First-principles data

formula, symmetry, system, method, remark, result, measured
hexagonal close-packed Zn, -, biaxially strained by +2.4% in the (0001) plane, DFT (PBEsol), doubtful, Fermi-surface average of vF 12.18 10⁵ m/s, -
rhombohedral Ca2N, #166, pressure: 1 GPa, MACE-MPA-0 (machine-learned potential), -, V/N 22.7 Å³ per atom, "Ca2N (R-3m) at ambient pressure: volume 24.02 Å³/atom (298 K, diffraction)"
D022 Al3Ti, -, -, PET-OMat-S (machine-learned potential), -, bulk modulus B 100 GPa, "bulk modulus 105.6 GPa (tI8, polycrystal, average of single-crystal constants)"
hexagonal N2TaV, #187, -, DFT-LDA, -, V/N 9.4 Å³ per atom, -
low-temperature Ir2LaSi2, -, -, DFT (PBEsol), -, mass density 11.16 g/cm^3; ⟨dNN⟩ 2.564 Å; cell parameter a 4.102 Å; lattice constant c 10.25 Å; average distance from the Ir site to its 4 nearest neighbors 2.410 Å, "a = 4.111, c = 10.3 Å (ThCr2Si2-type (low-temperature polymorph), 300 K, powder XRD)"
trigonal NbSiTa, #156, -, DFT (PBE), -, resistivity–mean free path product in the basal plane 12.09 10⁻¹⁶ Ω m²; ρ × λ parallel to the c axis 17.45 10⁻¹⁶ Ω m², -
rhombohedral InNaO2, #166, under uniaxial strain of +1% in the [0001] direction, DFT-LDA, doubtful, hole conductivity effective mass (directional harmonic mean) 1.466 m_e, -
beta-Li3Sb, -, -, DFT (PBE), -, V/N 17.6 Å³ per atom, volume 17.75 Å³/atom (diffraction)